First-principles data

Task: estimate the r2SCAN meta-GGA result for intermetallic HfRhCuAl (space group No. 216).
Answer: electrical resistivity at 300 K 44 micro-ohm cm

Task: estimate the HSE06 hybrid DFT result for CaMg3La2 (space group P4/mmm).
Answer: electronic density of states near the Fermi level (within about 0.2 eV) 0.691 states/eV per atom

Task: estimate the DFT-LDA result for In2SeBr2Cl2 (space group No. 69).
Answer: electron band mass 0.52 m₀

Q: What does AM05 give for Heusler Fe2MnSi (ε_[001] = -1.5%, uniaxial)?
A: The electronic density of states near the Fermi level (within about 0.2 eV) is 0.970 states/eV per atom, the mean carrier speed at the Fermi energy is 1.353 10⁵ m/s, the spin polarisation near the Fermi level is 97.11 %, the largest atomic spin magnetic moment is 2.437 Bohr magnetons, the strain energy E_s is 0.532 meV atom⁻¹ and the σ (uniaxial, tension positive) is -1.625 GPa.

Task: estimate the DFT-LDA result for Mg6In2N (space group Fm-3m).
Answer: E_form -0.3 eV atom⁻¹

Q: What does HSE06 hybrid DFT give for potassium palladium chloride (K2PdCl4) (space group No. 123)?
A: The calculated band gap is 3.0 eV.
When K2PdCl4 (P4/mmm) is measured, the optical gap is 1.83 eV (single crystal, 8 K, optical absorption).

Q: What does DFT-LDA give for In2AsSb (space group No. 129) (remark: doubtful: it includes the strain energy of another functional's geometry)?
A: The E_form is 0.0 eV atom⁻¹.

Task: estimate the r2SCAN meta-GGA result for intermetallic TaNbWRu3 (space group No. 6).
Answer: electrical resistivity at 300 K 20 micro-ohm cm

Task: estimate the DFT (PBEsol) result for scandium aluminum nitride (Sc5Al2N7) (space group No. 166) (+1.5% (0001) biaxial strain, out-of-plane dimension fixed).
Answer: strain energy E_s 8.001 meV atom⁻¹ and ⟨σ_∥⟩ (tension positive) 8.008 GPa

Q: What does r²SCAN+SOC give for calcium magnesium phosphide (CaMg5P4) (space group No. 164)?
A: The E_form is -1.0 eV atom⁻¹.

Task: estimate the r²SCAN+D3(BJ) result for Sn2ZrS5Se (space group No. 156) (in the unit cell of TiSn2S5Se).
Answer: lowest zone-centre optic mode frequency (negative when imaginary) 25.27 cm-1

Q: What does PET-OMAD-S (machine-learned potential) give for AgPS (space group No. 62) (+2.4% (001) biaxial strain, out-of-plane dimension fixed) (remark: without LO-TO splitting)?
A: The highest Γ-point phonon frequency is 487 cm-1.

Task: estimate the r²SCAN+D3(BJ) result for In2SeMoO8 (space group No. 65).
Answer: average volume per atom 12 Å^3/atom

Q: What does DFT (PBEsol) give for cesium lead iodide (Cs2PbI4) (space group No. 12)?
A: The lowest zone-centre optic mode frequency (negative when imaginary) is 31.35 cm-1, the mean clamped-ion dielectric constant is 4.459 and the static refractive index n(0) averaged over directions is 2.112.

Task: estimate the optB88-vdW result for intermetallic V3MoW (space group No. 63).
Answer: electronic density of states near the Fermi level (within about 0.4 eV) 1.071 states/eV per atom

Q: What does DFT-LDA give for copper aluminum gallium sulfide (Cu3AlGa2S6) (space group No. 12) (remark: doubtful)?
A: The hole conductivity effective mass (directional harmonic mean) is 0.600 m₀.

Task: estimate the DFT (PBEsol) result for B2CSe (space group No. 122).
Answer: calculated band gap 0.6 eV

Q: What does DFT (PBEsol) give for CdZn3S4 (space group Amm2)?
A: The static ε_r is 9.

Task: estimate the HISS+SOC result for Ca4GeSe5 (space group I4).
Answer: calculated band gap 3.1 eV

Task: estimate the HSE06 hybrid DFT result for lithium manganese tin selenide (Li2MnSnSe4) (space group No. 82).
Answer: calculated band gap 2.6 eV
When Li2MnSnSe4 (orthorhombic) is measured, the band gap is 2.03 eV.

Task: estimate the HSE06 hybrid DFT result for Sn2GeSi5 (space group No. 156) (+1.6% isotropic strain within the (0001) plane).
Answer: strain energy E_s 6.654 meV atom⁻¹ and ⟨σ_∥⟩ (tension positive) 2.700 GPa

Task: estimate the PET-OMAD-S (machine-learned potential) result for Sn5GeSi4C2 (space group No. 8).
Answer: E_form 0.3 eV atom⁻¹

Task: estimate the BEEF-vdW result for Hg2Be3SSe4 (space group No. 160).
Answer: E_form -0.4 eV atom⁻¹

Task: estimate the BEEF-vdW result for N (space group No. 194) (ε_[11-20] = +1.5%, uniaxial).
Answer: strain energy E_s -0.016 meV atom⁻¹ and σ (uniaxial, tension positive) 0.059 GPa

Q: What does DFT-LDA give for GaIn3TeS3 (space group No. 6) (+1% isotropic strain within the (001) plane) (remark: doubtful: it relaxed to a cell whose proportions differ from the given one's by over 8%)?
A: The strain energy E_s is 0.927 meV atom⁻¹ and the ⟨σ_∥⟩ (tension positive) is 0.698 GPa.

Task: estimate the HSE03 result for intermetallic Nb5VAl2 (space group No. 139).
Answer: calculated band gap 0.0 eV

Q: What does r2SCAN meta-GGA give for YNbO4 (space group I41/amd) (+1.5% shear strain between [100] and [001])?
A: The strain energy E_s is 0.340 meV atom⁻¹ and the tangential stress is 0.502 GPa.

Q: What does HSE06 hybrid DFT give for intermetallic MgRhPtAu (space group No. 47)?
A: The calculated band gap is 0.0 eV.

Task: estimate the PET-OMAD-S (machine-learned potential) result for intermetallic BaBi (space group No. 12).
Answer: E_form -0.8 eV atom⁻¹

Task: estimate the rSCAN result for TiRu2In (space group Fm-3m) (remark: doubtful: it includes the strain energy of another functional's geometry).
Answer: E_form -0.4 eV atom⁻¹

Task: estimate the DFT (PBEsol) result for MgCd5Se4Te2 (space group No. 156).
Answer: average volume per atom 30 Å^3/atom

Q: What does v2-sregTM give for intermetallic Mn3FeAl4 (space group No. 123) (+3% isotropic strain within the (110) plane)?
A: The calculated band gap is 0.0 eV.